We ran MACE-MPA-0+D3(BJ) (machine-learned potential) on ordered In0.375Ga0.625P0.5As0.5 (Cm, No. 8) and found that its bulk modulus is 72 GPa.
When S substituting for Cl in a sheet of LiO2Cl (1 in 8) is calculated with r²SCAN, the theoretical widest gap near the Fermi level is 1.889 eV and the theoretical gap between filled and empty levels is 1.889 eV.
When vanadium-site Pt (Pt_V) in intermetallic VIr3 (Pm-3m, No. 221) (1/8 substitution) is calculated with rev-vdW-DF2, the density of states within about 0.4 eV of the Fermi level is 0.755 states/eV per atom.
We ran DD-RSH-CAM on La-site Hf (Hf_La) (site 1 of 3) in lanthanum bismuth oxide (La3BiO3) (C2/m, No. 12) (1/18 substitution) and found that its theoretical widest gap near the Fermi level is 0.832 eV, its theoretical gap between filled and empty levels is 0.832 eV, its net spin moment of the cell is 1 μB and its largest spin moment on one atom is 0.064 μB.
When ordered HfIn0.5Al0.5 (P4/mmm, No. 123) is calculated with r²SCAN, the elastic constant C33 is 178.5 GPa, the elastic constant C44 is 82.93 GPa, the Poisson's ratio (Hill average) is 0.276, the longitudinal speed of sound in a polycrystal is 4.276 km/s, the transverse speed of sound in a polycrystal is 2.377 km/s and the elastic Debye temperature is 290.7 K.
We ran HSE06+D3(BJ) on Te-site Se (Se_Te) (site 3 of 3) in ordered MoVS2.5Te1.5 (Cm, No. 8) (1/6 substitution) and found that its density of states within about 0.4 eV of the Fermi level is 0.329 states/eV per atom.
When the (11-20) surface plane of barium palladium germanide (BaPd2Ge) (P6_3/mmc, No. 194) (4.4 Å slab) is calculated with BLYP (remark: doubtful: it includes the strain energy of another functional's geometry), the surface energy is 0.44 J/m2.
We ran HSE on the Ba2La4Sb3O2(101) surface (I4/mmm, No. 139) (14.5 Å slab) and found that its theoretical band gap is 0.00 eV.
We ran GGA-PBEsol on a neutral Ru vacancy in RuRh2 (I4/mmm) (27-atom cell) and found that its density of states within about 0.4 eV of the Fermi level is 1.150 states/eV per atom.
When a neutral P-on-Ni antisite (next to 2 Ge and 2 P) in La2Ni4GeP3 (P4mm) (30-atom cell, from the pure elements) is calculated with HSE (remark: doubtful: it includes the strain energy of another functional's geometry), the formation energy is 1.85 eV.
Measurements on bulk CaIrO3 (post-perovskite, Cmcm) find a band gap of 0.34 eV (resistivity). We ran optB88-vdW on the (0001) surface of CaIrO3 (R-3) (19.4 Å film) and found that its theoretical band gap is 0.00 eV.
We ran r²SCAN on a neutral Al monovacancy (V_Al) (10-fold site) in intermetallic SrNi2Al9 (P6/mmm, No. 191) (24-atom host supercell) and found that its density of states within about 0.4 eV of the Fermi level is 0.253 states/eV per atom.